First-principles data

| Crystal | Symmetry | System | Functional | Result | experiment |
|---|---|---|---|---|---|
| rhombohedral Pb₆CdTe₇ | R3̄, no. 148 | temperature: 300 | Boltzmann equation in r2SCAN+rVV10 | mean relative phonon linewidth at 300 K (BTE, r2SCAN) 8.50 % | - |
| PbMoO4 | P21/c | - | HSE06 | calculated direct gap E_g^dir 3.75 eV | - |
| orthorhombic Na₂BeF₄ | Ama2, no. 40 | - | r2SCAN | E_f -3.24 eV/atom | - |
| orthorhombic ZnGaSnAs₃ | C222₁, no. 20 | - | r2SCAN+rVV10, from the elastic constants | longitudinal sound velocity v_l (polycrystalline average) 4.68 km/s; v_t (polycrystal) 2.67 km/s; Debye characteristic temperature from elastic data 303 K | - |
| orthorhombic Na₂NiF₄ | Pbam, no. 55 | - | r2SCAN | rigidity modulus 31 GPa; Young's modulus 81 GPa | - |
| orthorhombic NaGdTaNbO₇ | Imma, no. 74 | - | r2SCAN with the gap of HSE06, with independent particles | Im(ñ) of the film at 193 nm 1.52; real part of the film's complex refractive index at 193 nm 2.19 | - |
| huanzalaite (MgWO₄) | - | - | r2SCANh, of the electrons alone, at long wavelengths | linear birefringence 0.195; optical index n 1.988 | refractive index 2.2027 (at 633 nm, greatest principal value, prism coupler) |
| tetragonal ZnBiSb | P4₁2₁2, no. 92 | - | HSE06 | calculated direct gap E_g^dir 1.14 eV | - |
| tetragonal HfZnGa₂ | P4/mmm, no. 123 | - | PBEsol | E_f -0.43 eV/atom | - |
| B21O24N5 | C2 | - | r2SCAN, at 300 K with vibrations | vibrationally corrected r²SCAN volume at 300 K 17.33 Å³/atom | - |
| CuCl2 | Pnma | - | HSE06 | calculated bandgap 2.51 eV | - |
| monoclinic Sc₇Ti₄N₁₂ | C2/m, no. 12 | - | r2SCAN | ρ_calc 4.42 g cm⁻³; energy relative to the most stable decomposition products 35 meV/atom; cohesive energy 6.52 eV/atom; total density of states (TDOS) at E_F 0.12 per eV per atom | - |